Q: What does BEEF-vdW give for Ni2HfGa in Fm-3m, no. 225?
A: The ΔH_f is -0.54 eV/atom.

Q: What does MS2 give for honeycomb sodium iridate (remark: the same as without the splitting, since it is a metal in MS2)?
A: The maximum phonon frequency at Γ with the non-analytical term correction is 571 cm^-1.

Task: estimate the PBEsol result for euclase (BeAlSiO4(OH)).
Answer: atomic volume 8.7 Å^3/atom
In experiments on it, the volume is 8.67 Å³/atom (diffraction).

Q: What does HSE06, corrected for spin-orbit coupling give for PdTe2 in P-3m1?
A: The ΔH_f is -0.38 eV/atom.
In the lab, it shows a formation enthalpy of -75.75 kJ/mol (298.15 K, solution calorimetry).